ordered GaSe0.5S0.5 in P-6m2 (ε_biax = -1% in the (0001) plane) was studied in PBE+D3(BJ), where its computed minimum direct band gap equals 1.278 eV.
Within PET-MAD-S 1.6 (machine-learned potential), lutetium(III) fluoride (LuF3) in P-3m1 (ε_biax = -1.2% in the (0001) plane) is found to have a total energy per atom referenced to zero strain of 2.762 meV atom⁻¹ and a mean in-plane stress (negative in compression) of -2.761 GPa.
AlGaP2 in R3m was studied in DFT (PBE), where its V/N equals 20.9 Å³ per atom.
ordered In0.75Ga0.25P in Cm (ε_biax = +1.5% in the (001) plane) was studied in DFT (PBE), where its lattice parameter a equals 15.55 Å, its length of lattice vector b equals 4.186 Å, its lattice constant c equals 7.116 Å, its ρ equals 4.389 g/cm3, its mean distance to the closest neighbouring atom equals 2.498 Å and its shortest P–X distance (X in the first shell) equals 2.433 Å.
Ni4GeSi3 in R3 (-2.25% biaxial strain in the (10-10) plane) was studied in DFT (PBE), where its DOS within ~0.2 eV of EF equals 0.360 states/eV per atom, its total energy per atom referenced to zero strain equals 8.595 meV atom⁻¹ and its mean in-plane stress (negative in compression) equals -4.924 GPa.
Within r2SCAN meta-GGA, NiCoSi4 in R-3m (ε = +1.5% along [11-20], all other strain components zero) is found to have an electronic DOS g(EF) of 0.186 states/eV per atom.
Within SevenNet-l3i5 (machine-learned potential), Cu2Ir2MoW3 in Pm (ε_biax = -1.5% in the (010) plane) is found to have a total energy per atom referenced to zero strain of 9.706 meV atom⁻¹ and a mean in-plane stress (negative in compression) of -7.346 GPa.
PtHfS4 in P3m1 (constrained to the HfSnS4 lattice) was studied in rev-vdW-DF2, where its GH equals 18.73 GPa, its modulus of elasticity (Hill average) equals 44.43 GPa, its stiffness matrix element C11 equals 134.8 GPa, its stiffness matrix element C12 equals 26.61 GPa and its stiffness matrix element C13 equals 2.17 GPa.
Within SevenNet-l3i5 (machine-learned potential), ordered W0.75Mo0.25O3 in I4mm (ε_biax = -2.4% in the (001) plane) is found to have a V/N of 14.2 Å³ per atom.
Within DFT (PBEsol), strontium pernitride (SrN2) in I4/mmm (constrained to the CaN2 lattice) (remark: without LO-TO splitting) is found to have a highest optical phonon frequency at Γ of 1656 cm-1.
TiZrBa2O6 in Amm2 was studied in DFT (PBE), where its lattice parameter a equals 8.151 Å, its length of lattice vector b equals 5.916 Å, its lattice constant c equals 5.961 Å, its ρ equals 5.890 g/cm3 and its mean distance to the closest neighbouring atom equals 2.137 Å.
SnTiCa2O6 in P4/mmm was studied in SevenNet-0 (machine-learned potential), where its V/N equals 12.6 Å³ per atom.
Within DFT (PBE), ZrNb2O6 in Immm (ε_biax = -1.5% in the (001) plane) is found to have a DOS within ~0.2 eV of EF of 0.992 states/eV per atom and a mean in-plane stress (negative in compression) of -5.786 GPa.
A sheet of TiTe2 was studied in DFT (PBE), where its DOS within ~0.2 eV of EF equals 0.478 states/eV per atom and its mean 2D Young's modulus equals 40.68 N/m.
Within rigid-ion Morse (force field), SnZrSr2O6 in P4/mcc is found to have a highest phonon frequency at q = 0 for the cell used in the calculation of 927.7 cm-1 and a ΔE relative to the I4/m configuration of 1.502 meV atom⁻¹.
rutile WO2 in P42/mnm (+1.6% biaxial strain in the (001) plane) was studied in DFT (PBE), where its DOS within ~0.2 eV of EF equals 0.295 states/eV per atom, its total energy per atom referenced to zero strain equals 11.68 meV atom⁻¹ and its mean in-plane stress (negative in compression) equals 10.13 GPa.
Within DFT (PBE), Pb2RbPBr2 in P-6m2 (remark: without LO-TO splitting) is found to have a highest optical phonon frequency at Γ of 200 cm-1.
In experiments on V2O5 (Pmmn) at ambient pressure, the band gap is 2.23 eV. divanadium pentoxide (V2O5) in I4/mmm (under 2 GPa) was studied in DFT (PBEsol), where its computed bandgap energy equals 0.00 eV.
Within optB88-vdW, Ge2Bi2Te5 in Cm (ε_biax = +2% in the (010) plane) is found to have a V/N of 36.1 Å³ per atom.
CuCoCrO4 in Cmcm was studied in r2SCAN meta-GGA, where its magnetic moment equals 0.57 μB per atom.
ordered Hf0.4Zr0.6N in C2/m (ε_biax = +1.2% in the (010) plane) was studied in DFT (PBEsol), where its lattice parameter a equals 10.75 Å, its length of lattice vector b equals 3.174 Å, its lattice constant c equals 7.945 Å, its ρ equals 9.865 g/cm3, its mean distance to the closest neighbouring atom equals 2.249 Å and its shortest Hf–X distance (X in the first shell) equals 2.234 Å.
Within revPBE, Mg4SSeTe2 in P3m1 is found to have a computed minimum direct band gap of 1.793 eV.
Within r2SCAN meta-GGA, a 2D sheet of ordered WS1.5Se0.5 (+1.5% uniaxial strain along the shortest lattice vector) (remark: doubtful) is found to have a CBM depth below vacuum of 3.54 eV.
Within EAM (force field), AlNiAg in R3m (remark: doubtful: it relaxed to a cell whose proportions differ from the given one's by over 8%) is found to have a GH of 34.10 GPa, a modulus of elasticity (Hill average) of 92.90 GPa, a stiffness matrix element C11 of 171.1 GPa, a stiffness matrix element C12 of 100.5 GPa, a stiffness matrix element C13 of 78.91 GPa and a stiffness matrix element C33 of 157.5 GPa.
Within DFT (PBEsol), TiVMnFe in P4mm is found to have a lattice parameter a of 2.872 Å, a lattice constant c of 5.771 Å, a ρ of 7.312 g/cm3 and a mean distance to the closest neighbouring atom of 2.470 Å.
When TiO2 (anatase, I41/amd) is measured, the smallest direct gap is 3.98 eV (experiment quoted from earlier work). TiO2 in P3221 was studied in PBE0, where its computed minimum direct band gap equals 5.708 eV.
Al2InScO6 in R3 was studied in SevenNet-0 (machine-learned potential), where its V/N equals 10.3 Å³ per atom.
Within DFT-LDA, AlGa2Sb3 in P3m1 is found to have a stiffness matrix element C33 of 110.4 GPa and a stiffness matrix element C44 of 28.28 GPa.
Within DFT-LDA, hexagonal lanthanum sesquioxide (-1.5% uniaxial strain parallel to [1-100]) is found to have a total energy per atom referenced to zero strain of 1.237 meV atom⁻¹ and a longitudinal stress in uniaxial tension (+) or compression (−) of -1.676 GPa.
B2AsSb in R3m was studied in r2SCAN meta-GGA (remark: doubtful: it includes the strain energy of another functional's geometry), where its enthalpy of formation equals 0.18 eV per atom.
NiPtCo6Fe6 in P4mm (+1.5% uniaxial strain parallel to [100]) was studied in DFT (PBE), where its V/N equals 11.8 Å³ per atom.
Ni6PtCo3Fe2 in Pm (+2% biaxial strain parallel to (010), zero out-of-plane strain) was studied in SevenNet-0 (machine-learned potential), where its total energy per atom referenced to zero strain equals 11.78 meV atom⁻¹ and its mean in-plane stress (negative in compression) equals 7.934 GPa.